1. Ca1 Hg1 S4 Zn2 (P3m1, trigonal): MACE-MPA-0 (machine-learned potential) V/N 24.5 Å³/atom
2. cubic calcium titanium oxide (Pm-3m, cubic): PET-OMat-S (machine-learned potential) bulk modulus B 174 GPa [experiment: CaTiO3 (Pnma): bulk modulus = 176 GPa]
3. Nb1 O6 Sr2 Zr1 (P4/mmm, tetragonal), at a pressure of 16 GPa: DFT (PBE) D(E) averaged from about 0.2 eV below to about 0.2 eV above EF 0.200 states/eV per atom
4. Nb1 O5 Ta1 (P2/m, monoclinic), uniaxial strain ε = -1.5% along [010]: DFT (PBEsol) V/N 16.9 Å³/atom
5. Na3LiZn2S4 (Imm2), +2.4% uniaxial strain along [100]: DFT (PBE) E_strain 2.673 meV atom⁻¹, uniaxial stress (+ tensile, − compressive) 1.731 GPa
6. B20 RuGe, (001) in-plane biaxial strain of +1.5%: DFT (PBEsol) (remark: doubtful: the gap is so narrow that the bands may be crossed or inverted) computed minimum vertical band gap 0.200 eV [experiment: unstrained RuGe (B20 cubic, P213): band gap = 0.15 eV (ceramic, electrical resistivity)]
7. Ag6 Mg1 Zn1 (P4/mmm, tetragonal): PET-OMAD-S (machine-learned potential) formation energy per atom -0.10 eV atom⁻¹
8. Hf4 Mn1 Zr3 (Pmm2, orthorhombic), applied [001]–[010] shear of +1.12%: DFT-LDA net magnetization 0.42 Bohr magnetons per atom
9. Ba2ZrSnO6 (Fm-3m): rev-vdW-DF2 computed electronic band gap 4.01 eV [experiment: BaZr0.5Sn0.5O3 (alloy, Pm-3m): band gap = 4.2 eV (UV-vis diffuse reflectance at room temperature)]
10. Co7 Ru1 (Im-3m, cubic): DFT-LDA net magnetization 1.51 Bohr magnetons per atom
11. ScGaO3 (R32), -2.4% biaxial strain in the (0001) plane: DFT (PBE) (remark: without LO-TO splitting) ω_max(Γ) 659 cm^-1
12. Gd1 N1 O2 Si1 (P6_3/mcm, hexagonal): PBE+U largest local spin magnetic moment μ_spin 6.850 μ_B
13. K1 La1 S1 Te1 (R3m, rhombohedral): PET-OMat-S (machine-learned potential) frequency of the lowest Γ-point optical mode (negative values denote imaginary frequencies) 81.92 cm^-1
14. Pb6 Se1 Te5 (P-3m1, trigonal), uniaxial strain ε = +2% along [11-20]: SevenNet-l3i5 (machine-learned potential) V/N 34.7 Å³/atom
15. YSc3AlInN6 (Pmm2), +1.6% uniaxial strain along [100], other dimensions held: DFT (PBEsol) reciprocal of the direction-averaged inverse hole effective mass 0.451 m_e, E_strain 3.522 meV atom⁻¹, uniaxial stress (+ tensile, − compressive) 6.233 GPa
16. Ge1 N8 Si4 Sn1 (R3m, rhombohedral): PET-MAD-S 1.6 (machine-learned potential) elastic stiffness constant C44 194.2 GPa